Simulation summary

Within vdW-DF3-opt2, 1T-TiSe2 (space group P-3m1) is found to have a bulk modulus of 41 GPa.

Within AM05, hexagonal La2O3 (space group P-3m1) is found to have a bulk modulus of 119 GPa. When La2O3 (P-3m1) is measured, the bulk modulus is 113 GPa (powder, high-pressure equation of state).

Within BLYP, kagome metal Bi5Ti3Cs is found to have a bulk modulus of 18 GPa.

2H-tin(IV) sulfide was studied in optB86b-vdW, under hydrostatic pressure, where its bulk modulus equals 25 GPa. Measurements on it find a bulk modulus of 27.9 GPa.

Within r2SCAN+D3, cubic barium titanium oxide is found to have a bulk modulus of 185 GPa. In the lab, it shows a bulk modulus of 200 GPa (cubic perovskite).

tetragonal terbium orthovanadate (space group I41/amd) was studied in r2SCAN+rVV10, where its bulk modulus equals 148 GPa. When it is measured, the bulk modulus is 122 GPa (zircon, powder, 300 K, high-pressure synchrotron XRD).

Within vdW-DF2, cubic LaRu4Sb12 (lanthanum ruthenium antimonide) (space group Im-3) is found to have a bulk modulus of 68 GPa. In experiments on it, the bulk modulus is 98 GPa.

Within BEEF-vdW, beta-lithium gallium oxide is found to have a bulk modulus of 87 GPa.

Within HSE06+D3, trigonal lithium calcium hexafluoroaluminate (space group P-31c) is found to have a bulk modulus of 76 GPa.

Within revPBE, diopside (CaMgSi2O6) (space group C2/c) is found to have a bulk modulus of 88 GPa. In the lab, it shows a bulk modulus of 113 GPa (diopside).

paraelectric antimony sulfide iodide was studied in LDA, where its bulk modulus equals 26 GPa.

hcp hafnium metal (space group P63/mmc) was studied in MS2, where its bulk modulus equals 116 GPa. In experiments on Hf (P63/mmc), the bulk modulus is 112.9 GPa (hcp (alpha), high-pressure XRD).